{"formula": "GaAl₅As₆(100) surface", "sg": "C2/m", "case": "13.4 Å film", "xc": "GGA-PBE", "electron work function [eV]": 4.7}
{"formula": "Li2AgSn2", "sg": "I41/amd", "case": "(001) surface, 14.9 Å film", "xc": "GGA-PBEsol", "electron work function [eV]": 4.0}
{"formula": "ZrLi(100) surface", "sg": "P4/nmm", "case": "9.0 Å film", "xc": "GGA-PBEsol", "electron work function [eV]": 3.1}
{"formula": "SbGaSe₂Te", "sg": "R3m", "case": "nanosheet, 2 layers", "xc": "DFT-LDA", "remark": "doubtful", "electron work function [eV]": 4.5}
{"formula": "Mn2VSbTe5", "sg": "P3m1", "case": "sheet, 1 layer", "xc": "PBE+D3(BJ)", "remark": "doubtful", "electron work function [eV]": 5.0}
{"formula": "LaLuTe₆", "case": "nanosheet", "xc": "RPBE", "electron work function [eV]": 4.8}
{"formula": "TiGeSi(100) surface", "sg": "C2/c", "case": "6.4 Å film", "xc": "GGA-PBE", "electron work function [eV]": 4.2}
{"formula": "CoPt(001) surface", "sg": "Pmma", "case": "9.1 Å film", "xc": "AM05", "electron work function [eV]": 5.3}
{"formula": "ZrTiN2", "sg": "R-3m", "case": "(11-20) surface, 4.7 Å film", "xc": "GGA-PBEsol", "electron work function [eV]": 3.1}
{"formula": "B2 WMo", "sg": "Pm-3m", "case": "(110) surface, 4.4 Å film", "xc": "GGA-PBEsol", "electron work function [eV]": 4.6}
{"formula": "rock-salt vanadium(IV) carbide(001) surface", "case": "12.5 Å film", "xc": "GGA-PBEsol", "electron work function [eV]": 4.3, "experiment": "VC (Fm-3m): work function 3.85 eV (298 K)"}
{"formula": "B20 manganese silicide(001) surface", "sg": "P2₁3", "case": "9.0 Å film", "xc": "GGA-PBE", "electron work function [eV]": 4.2}
{"formula": "Sn3SSe3Te2", "case": "sheet", "xc": "GGA-PBEsol", "remark": "doubtful", "electron work function [eV]": 5.4}
{"formula": "B2 NiAl", "sg": "Pm-3m", "case": "(110) surface, 16.4 Å film", "xc": "GGA-PBE", "electron work function [eV]": 4.8, "experiment": "work function 4.81 eV (CsCl structure (B2), (110) face, photoemission low-energy cutoff)"}
{"formula": "zirconium digermanide (ZrGe₂)", "sg": "Cmcm", "case": "(001) facet, 3.8 Å film", "xc": "GGA-PBEsol", "electron work function [eV]": 4.3}
{"formula": "HfWO₄(010) surface", "sg": "Cmmm", "case": "13.9 Å film", "xc": "GGA-PBEsol", "electron work function [eV]": 3.6}
{"formula": "CaCo2As2", "case": "(101) film, about 11 Å thick (on the ordered crystal's own axes)", "xc": "r²SCAN", "remark": "doubtful", "electron work function [eV]": 4.5}
{"formula": "Pt₃Au₂Cu(100) surface", "sg": "C2/m", "case": "4.2 Å film", "xc": "GGA-PBE", "electron work function [eV]": 5.3}
{"formula": "TiRuNiGa(110) surface", "sg": "P4mm", "case": "8.7 Å film", "xc": "GGA-PBEsol", "electron work function [eV]": 4.6}
{"formula": "PdMg₃(111) surface", "sg": "Pm3̄m", "case": "9.6 Å film", "xc": "DFT-LDA", "electron work function [eV]": 3.8}
{"formula": "PdAu(101̄0) surface", "sg": "R3̄m", "case": "6.5 Å film", "xc": "GGA-PBEsol", "electron work function [eV]": 5.3}
{"formula": "VMoN2", "sg": "P-3m1", "case": "(10-10) surface, 7.3 Å film", "xc": "r²SCAN", "electron work function [eV]": 4.4}
{"formula": "InSn(010) surface", "sg": "C2/m", "case": "6.8 Å film", "xc": "GGA-PBEsol", "electron work function [eV]": 4.0}
{"formula": "MnGa", "case": "(110) film, about 9 Å thick ({100} on the underlying cubic axes), with Pt for the outermost Ga", "xc": "WC", "electron work function [eV]": 4.9}
{"formula": "NaCl-type hafnium(IV) carbide(110) surface", "case": "6.5 Å film", "xc": "DFT-LDA", "electron work function [eV]": 3.6, "experiment": "HfC (Fm-3m): work function 4 eV"}
{"formula": "fcc palladium(001) surface", "case": "11.7 Å film", "xc": "r²SCAN", "electron work function [eV]": 5.1, "experiment": "Pd (fcc, Fm-3m): work function 5.12 eV"}
{"formula": "NiAs-type nickel monotelluride(112̄0) surface", "case": "7.9 Å film", "xc": "GGA-PBE", "electron work function [eV]": 4.6}
{"formula": "MoNiSi", "sg": "F-43m", "case": "(110) surface, 5.9 Å film", "xc": "BLYP", "electron work function [eV]": 4.1}
{"formula": "hcp Sc", "sg": "P63/mmc", "case": "(0001) surface, 10.2 Å film", "xc": "GGA-PBE", "electron work function [eV]": 3.5, "experiment": "Sc (P63/mmc): work function 3.51 eV"}
{"formula": "Ni₂GeSi(001) surface", "sg": "P2₁/m", "case": "11.3 Å film", "xc": "DFT-LDA", "electron work function [eV]": 4.6}
{"formula": "TiNbCN(112̄0) surface", "sg": "R3m", "case": "4.6 Å film", "xc": "GGA-PBEsol", "electron work function [eV]": 3.9}
{"formula": "Y₃Au₂(100) surface", "sg": "P4/mbm", "case": "8.0 Å film", "xc": "r²SCAN", "electron work function [eV]": 3.5}